* Cs2Ni2Si2O7 [P-31m]: PBE+U theoretical band gap on the k-point mesh, which may exceed the true gap (0 if below 0.1 eV) 3.80 eV
* Pb2ZrHfO6 [P4mm]: PBE (remark: doubtful: it includes the strain energy of another functional's geometry) ΔHf -2.53 eV per atom
* Li2CdZnP2 [R3m], -1% biaxial strain in the (0001) plane: PBEsol theoretical lowest direct band-gap energy E_dir 1.004 eV
* WCrCN [I-4m2], at 6 GPa: SevenNet-0 (machine-learned potential) volume per atom 9.6 Å3/atom
* Li2MgSi2O6 [R-3]: rigid-ion Morse (force field) lowest zone-center optical phonon frequency (negative if imaginary) 42.20 cm⁻¹
* Ni4Sn2As2O13 [Imm2]: PBE+U largest atomic spin magnetic moment 1.790 Bohr magnetons
* Ga2TeSe [R3m]: PBE+D3(BJ) theoretical electronic band gap 0.34 eV; vs experimental value: GaTe0.5Se0.5 (alloy, monoclinic, C2/m): band gap 1.8 eV (nanostructure, photoluminescence)
* TiNbGe2 [R-3m]: PBEsol basal-plane ρλ 12.50 10⁻¹⁶ Ω m², c-axis resistivity–mean free path product 16.27 10⁻¹⁶ Ω m²
* ZrTiI8 [C2], -0.5% biaxial strain in the (100) plane: SevenNet-l3i5+D3(BJ) (machine-learned potential) energy relative to the unstrained structure 0.192 meV/atom, mean in-plane stress σ∥ (positive = tensile) -0.170 GPa
* As3Sb [Pm]: PET-OMat-S (machine-learned potential) volume per atom 24.8 Å3/atom
* Hf2TaNbN4 [P3m1], P3m1 order with 10% unlike pairs: PET-MAD-S 1.6 (machine-learned potential) ΔHf -1.61 eV per atom
* L10 NiPt: BLYP lowest zone-center optical phonon frequency (negative if imaginary) 158.8 cm⁻¹
* Hg2SSe [Pmn2_1]: PBE (remark: doubtful: it includes the strain energy of another functional's geometry) relative energy E_rel (reference: Cm ordering) -0.795 meV/atom
* SnSiO4 [P63mc]: PBEsol (remark: doubtful) theoretical lowest direct band-gap energy E_dir 2.955 eV
* Hf2MoTiO8 [P-4m2]: PBE theoretical electronic band gap 0.00 eV
* ZnSe (zinc selenide) [P6_3mc], on the lattice of ZnS: PBEsol (remark: without LO-TO splitting) highest optical phonon frequency at Γ 290 cm⁻¹; vs experimental value: unstrained ZnSe (zinc blende, F-43m): highest zone-centre phonon 205 cm⁻¹ (powder, 300 K, Raman scattering)